DFT results

- delafossite AgRhO2 (space group R-3m, rhombohedral), temperature: 300: DFT (r2SCAN) largest principal value of the r2SCAN BTE lattice thermal conductivity tensor at 300 K 72.93 W/mK, κ_lat along the lowest-conductivity axis (T = 300 K, BTE, r²SCAN) 39.47 W/mK, lattice thermal conductivity anisotropy ratio κ_max/κ_min at 300 K (BTE, r2SCAN) 1.85, r2SCAN-BTE orientationally averaged lattice thermal conductivity at 300 K in the isotopically pure limit 62.37 W/mK, average phonon linewidth-to-frequency ratio at 300 K from the Boltzmann transport equation with r2SCAN 0.7 %, fractional contribution of intermode tunnelling to κph at T = 300 K from the phonon Boltzmann equation in r2SCAN 0.0 %
- O8 P2 Sr1 Th1 (space group P-1, triclinic), temperature: 300: DFT (r2SCAN) largest principal value of the r2SCAN BTE lattice thermal conductivity tensor at 300 K 2.64 W/mK, r2SCAN-BTE orientationally averaged lattice thermal conductivity at 300 K in the isotopically pure limit 2.33 W/mK, 4ph scattering rate Γ_4ph normalised by the total rate for heat-carrying modes at 300 K (BTE with r2SCAN force constants) 8 %, mean free path above which phonons carry half of the heat at 300 K (Boltzmann transport, r²SCAN) 15.4 nm, κL along a at 300 K (BTE, r2SCAN) 2.16 W/mK, lattice contribution to the thermal conductivity along b at 300 K (Boltzmann transport, r2SCAN meta-GGA) 2.20 W/mK
- cesium silver mercury oxide (CsAgHg3O4) (space group P-42m, tetragonal), temperature: 300: DFT (r2SCAN) largest principal value of the r2SCAN BTE lattice thermal conductivity tensor at 300 K 0.48 W/mK, κ_lat along the lowest-conductivity axis (T = 300 K, BTE, r²SCAN) 0.40 W/mK, lattice thermal conductivity anisotropy ratio κ_max/κ_min at 300 K (BTE, r2SCAN) 1.20, r2SCAN-BTE orientationally averaged lattice thermal conductivity at 300 K in the isotopically pure limit 0.45 W/mK, mean relative phonon linewidth at 300 K (r2SCAN) 6.9 %, wave-like tunneling fraction of the lattice thermal conductivity at 300 K calculated with r2SCAN 45 %
- CoRh(BO3)2 (space group R-3), temperature: 300, grain: 20: DFT (r2SCAN) largest principal value of the r2SCAN BTE lattice thermal conductivity tensor at 300 K 64.32 W/mK, r2SCAN-BTE orientationally averaged lattice thermal conductivity at 300 K in the isotopically pure limit 60.10 W/mK, 4ph scattering rate Γ_4ph normalised by the total rate for heat-carrying modes at 300 K (BTE with r2SCAN force constants) 2 %, mean free path above which phonons carry half of the heat at 300 K (Boltzmann transport, r²SCAN) 163.1 nm
- Ba4 Br6 O2 (space group P63mc, hexagonal), temperature: 300: r²SCAN+rVV10 largest principal value of the r2SCAN BTE lattice thermal conductivity tensor at 300 K 0.57 W/mK, r2SCAN-BTE orientationally averaged lattice thermal conductivity at 300 K in the isotopically pure limit 0.56 W/mK, 4ph scattering rate Γ_4ph normalised by the total rate for heat-carrying modes at 300 K (BTE with r2SCAN force constants) 10 %, mean free path above which phonons carry half of the heat at 300 K (Boltzmann transport, r²SCAN) 12.0 nm
- beryllium vanadium nitride (Be2VN3) (space group Cmc21, orthorhombic), temperature: 300, grain: 20: DFT (r2SCAN) largest principal value of the r2SCAN BTE lattice thermal conductivity tensor at 300 K 58.51 W/mK, r2SCAN-BTE orientationally averaged lattice thermal conductivity at 300 K in the isotopically pure limit 56.28 W/mK, 4ph scattering rate Γ_4ph normalised by the total rate for heat-carrying modes at 300 K (BTE with r2SCAN force constants) 3 %, mean free path above which phonons carry half of the heat at 300 K (Boltzmann transport, r²SCAN) 123.1 nm
- YOBr (space group R-3m), temperature: 300: r²SCAN+D4 largest principal value of the r2SCAN BTE lattice thermal conductivity tensor at 300 K 15.21 W/mK, r2SCAN-BTE orientationally averaged lattice thermal conductivity at 300 K in the isotopically pure limit 10.66 W/mK, 4ph scattering rate Γ_4ph normalised by the total rate for heat-carrying modes at 300 K (BTE with r2SCAN force constants) 5 %, mean free path above which phonons carry half of the heat at 300 K (Boltzmann transport, r²SCAN) 60.6 nm
- Rh2O3 (space group R-3c), temperature: 300: DFT (r2SCAN) largest principal value of the r2SCAN BTE lattice thermal conductivity tensor at 300 K 67.24 W/mK, κ_lat along the lowest-conductivity axis (T = 300 K, BTE, r²SCAN) 65.70 W/mK, lattice thermal conductivity anisotropy ratio κ_max/κ_min at 300 K (BTE, r2SCAN) 1.02, r2SCAN-BTE orientationally averaged lattice thermal conductivity at 300 K in the isotopically pure limit 66.26 W/mK, average phonon linewidth-to-frequency ratio at 300 K from the Boltzmann transport equation with r2SCAN 0.4 %, fractional contribution of intermode tunnelling to κph at T = 300 K from the phonon Boltzmann equation in r2SCAN 0.0 %
- Br1 La1 Se1 (space group Pnma, orthorhombic), temperature: 300: r²SCAN+rVV10 largest principal value of the r2SCAN BTE lattice thermal conductivity tensor at 300 K 0.74 W/mK, κ_lat along the lowest-conductivity axis (T = 300 K, BTE, r²SCAN) 0.68 W/mK, lattice thermal conductivity anisotropy ratio κ_max/κ_min at 300 K (BTE, r2SCAN) 1.10, r2SCAN-BTE orientationally averaged lattice thermal conductivity at 300 K in the isotopically pure limit 0.71 W/mK, mean fractional phonon linewidth ⟨Γ/ω⟩ at T = 300 K from vdW-corrected r²SCAN 5.6 %, coherence fraction κC/(κP + κC) at 300 K in vdW-corrected r2SCAN 29 %
- C2 K2 Mg1 O6 (space group R-3m, rhombohedral), temperature: 300: DFT (r2SCAN) largest principal value of the r2SCAN BTE lattice thermal conductivity tensor at 300 K 3.08 W/mK, r2SCAN-BTE orientationally averaged lattice thermal conductivity at 300 K in the isotopically pure limit 2.63 W/mK, 4ph scattering rate Γ_4ph normalised by the total rate for heat-carrying modes at 300 K (BTE with r2SCAN force constants) 38 %, mean free path above which phonons carry half of the heat at 300 K (Boltzmann transport, r²SCAN) 7.6 nm
- Al3 Be3 C3 N1 (space group R3m, rhombohedral), temperature: 300: DFT (r2SCAN) largest principal value of the r2SCAN BTE lattice thermal conductivity tensor at 300 K 25.19 W/mK, lowest directional κL at 300 K (r2SCAN) 24.98 W/mK, maximum-to-minimum directional phonon thermal conductivity ratio at 300 K from the r²SCAN functional 1.0, r2SCAN-BTE orientationally averaged lattice thermal conductivity at 300 K in the isotopically pure limit 25.06 W/mK, mean relative phonon linewidth at 300 K (r2SCAN) 1.1 %, fractional contribution of intermode tunnelling to κph at T = 300 K from the phonon Boltzmann equation in r2SCAN 2 %
- LiSiBO4 (space group I-4): DFT (r2SCAN) largest principal value of the r2SCAN BTE lattice thermal conductivity tensor at 300 K 28.44 W/mK, mean free path above which phonons carry half of the heat at 300 K (Boltzmann transport, r²SCAN) 43.3 nm, r2SCAN-BTE orientationally averaged lattice thermal conductivity at 300 K in the isotopically pure limit 28.56 W/mK, 4ph scattering rate Γ_4ph normalised by the total rate for heat-carrying modes at 300 K (BTE with r2SCAN force constants) 6 %
- calcium tin oxide (Ca2Sn3O8) (space group C2/m, monoclinic): DFT (r2SCAN) largest principal value of the r2SCAN BTE lattice thermal conductivity tensor at 300 K 12.78 W/mK, mean free path above which phonons carry half of the heat at 300 K (Boltzmann transport, r²SCAN) 67.9 nm, r2SCAN-BTE orientationally averaged lattice thermal conductivity at 300 K in the isotopically pure limit 10.66 W/mK, 4ph scattering rate Γ_4ph normalised by the total rate for heat-carrying modes at 300 K (BTE with r2SCAN force constants) 3 %
- lithium lutetium magnesium nitride (LiLuMgN2) (space group P3m1, trigonal), temperature: 300: DFT (r2SCAN) largest principal value of the r2SCAN BTE lattice thermal conductivity tensor at 300 K 12.75 W/mK, r2SCAN-BTE orientationally averaged lattice thermal conductivity at 300 K in the isotopically pure limit 11.20 W/mK, 4ph scattering rate Γ_4ph normalised by the total rate for heat-carrying modes at 300 K (BTE with r2SCAN force constants) 6 %, mean free path above which phonons carry half of the heat at 300 K (Boltzmann transport, r²SCAN) 67.3 nm
- lutetium yttrium scandium oxide (LuYSc2O6) (space group Pmc21, orthorhombic), temperature: 300: DFT (r2SCAN) largest principal value of the r2SCAN BTE lattice thermal conductivity tensor at 300 K 2.12 W/mK, κ_lat along the lowest-conductivity axis (T = 300 K, BTE, r²SCAN) 2.09 W/mK, lattice thermal conductivity anisotropy ratio κ_max/κ_min at 300 K (BTE, r2SCAN) 1.01, r2SCAN-BTE orientationally averaged lattice thermal conductivity at 300 K in the isotopically pure limit 2.11 W/mK, mean relative phonon linewidth at 300 K (r2SCAN) 4.7 %, fractional contribution of intermode tunnelling to κph at T = 300 K from the phonon Boltzmann equation in r2SCAN 28 %
- indium selenide (In2Se3) (space group C2/m, monoclinic), temperature: 300: DFT (r2SCAN) largest principal value of the r2SCAN BTE lattice thermal conductivity tensor at 300 K 1.93 W/mK, κ_lat along the lowest-conductivity axis (T = 300 K, BTE, r²SCAN) 0.42 W/mK, lattice thermal conductivity anisotropy ratio κ_max/κ_min at 300 K (BTE, r2SCAN) 4.58, r2SCAN-BTE orientationally averaged lattice thermal conductivity at 300 K in the isotopically pure limit 1.02 W/mK, average phonon linewidth-to-frequency ratio at 300 K from the Boltzmann transport equation with r2SCAN 4.8 %, fractional contribution of intermode tunnelling to κph at T = 300 K from the phonon Boltzmann equation in r2SCAN 16 %
- Ge1 O4 Ti1 (space group Pmmm, orthorhombic), temperature: 300, grain: 20: DFT (r2SCAN) largest principal value of the r2SCAN BTE lattice thermal conductivity tensor at 300 K 18.93 W/mK, r2SCAN-BTE orientationally averaged lattice thermal conductivity at 300 K in the isotopically pure limit 11.81 W/mK, 4ph scattering rate Γ_4ph normalised by the total rate for heat-carrying modes at 300 K (BTE with r2SCAN force constants) 13 %, mean free path above which phonons carry half of the heat at 300 K (Boltzmann transport, r²SCAN) 12.7 nm
- scandium gallium oxide (ScGaO3) (space group C2/m, monoclinic), temperature: 300: DFT (r2SCAN) largest principal value of the r2SCAN BTE lattice thermal conductivity tensor at 300 K 32.29 W/mK, κ_lat along the lowest-conductivity axis (T = 300 K, BTE, r²SCAN) 15.67 W/mK, lattice thermal conductivity anisotropy ratio κ_max/κ_min at 300 K (BTE, r2SCAN) 2.06, r2SCAN-BTE orientationally averaged lattice thermal conductivity at 300 K in the isotopically pure limit 22.18 W/mK, average phonon linewidth-to-frequency ratio at 300 K from the Boltzmann transport equation with r2SCAN 1.0 %, mean free path above which phonons carry half of the heat at 300 K (Boltzmann transport, r²SCAN) 66.3 nm
- CuAu-type CuGaS2, temperature: 300: DFT (r2SCAN) largest principal value of the r2SCAN BTE lattice thermal conductivity tensor at 300 K 13.38 W/mK, r2SCAN-BTE orientationally averaged lattice thermal conductivity at 300 K in the isotopically pure limit 12.67 W/mK, 4ph scattering rate Γ_4ph normalised by the total rate for heat-carrying modes at 300 K (BTE with r2SCAN force constants) 14 %, mean free path above which phonons carry half of the heat at 300 K (Boltzmann transport, r²SCAN) 178.1 nm
- Pt1 S1 Si1 (space group Pbca, orthorhombic): DFT (r2SCAN) largest principal value of the r2SCAN BTE lattice thermal conductivity tensor at 300 K 30.50 W/mK, mean free path above which phonons carry half of the heat at 300 K (Boltzmann transport, r²SCAN) 183.2 nm, r2SCAN-BTE orientationally averaged lattice thermal conductivity at 300 K in the isotopically pure limit 25.93 W/mK
- β-Li2TiO3 (space group C2/c, monoclinic), temperature: 300: DFT (r2SCAN) largest principal value of the r2SCAN BTE lattice thermal conductivity tensor at 300 K 3.41 W/mK, r2SCAN-BTE orientationally averaged lattice thermal conductivity at 300 K in the isotopically pure limit 3.00 W/mK, 4ph scattering rate Γ_4ph normalised by the total rate for heat-carrying modes at 300 K (BTE with r2SCAN force constants) 22 %, mean free path above which phonons carry half of the heat at 300 K (Boltzmann transport, r²SCAN) 8.1 nm
- orthorhombic antiperovskite Ba3SiO, temperature: 300: r²SCAN+rVV10 largest principal value of the r2SCAN BTE lattice thermal conductivity tensor at 300 K 1.53 W/mK, r2SCAN-BTE orientationally averaged lattice thermal conductivity at 300 K in the isotopically pure limit 1.48 W/mK, mean fractional phonon linewidth ⟨Γ/ω⟩ at T = 300 K from vdW-corrected r²SCAN 4.9 %, coherence fraction κC/(κP + κC) at 300 K in vdW-corrected r2SCAN 17 %, 4ph scattering rate Γ_4ph normalised by the total rate for heat-carrying modes at 300 K (BTE with r2SCAN force constants) 13 %, mean free path above which phonons carry half of the heat at 300 K (Boltzmann transport, r²SCAN) 7.9 nm
- gamma0-Li2MgSiO4: DFT (r2SCAN) largest principal value of the r2SCAN BTE lattice thermal conductivity tensor at 300 K 11.42 W/mK, mean free path above which phonons carry half of the heat at 300 K (Boltzmann transport, r²SCAN) 52.4 nm, r2SCAN-BTE orientationally averaged lattice thermal conductivity at 300 K in the isotopically pure limit 10.82 W/mK, 4ph scattering rate Γ_4ph normalised by the total rate for heat-carrying modes at 300 K (BTE with r2SCAN force constants) 5 %
- YVO4 (space group I41/amd), temperature: 300: DFT (r2SCAN) largest principal value of the r2SCAN BTE lattice thermal conductivity tensor at 300 K 11.45 W/mK, r2SCAN-BTE orientationally averaged lattice thermal conductivity at 300 K in the isotopically pure limit 9.21 W/mK, 4ph scattering rate Γ_4ph normalised by the total rate for heat-carrying modes at 300 K (BTE with r2SCAN force constants) 8 %, mean free path above which phonons carry half of the heat at 300 K (Boltzmann transport, r²SCAN) 23.5 nm, κL along a at 300 K (BTE, r2SCAN) 8.08 W/mK, lattice contribution to the thermal conductivity along b at 300 K (Boltzmann transport, r2SCAN meta-GGA) 8.08 W/mK [experiment: thermal conductivity 8.9 W/(m K) (in the basal plane, 295 K, quasi-one-dimensional flash method)]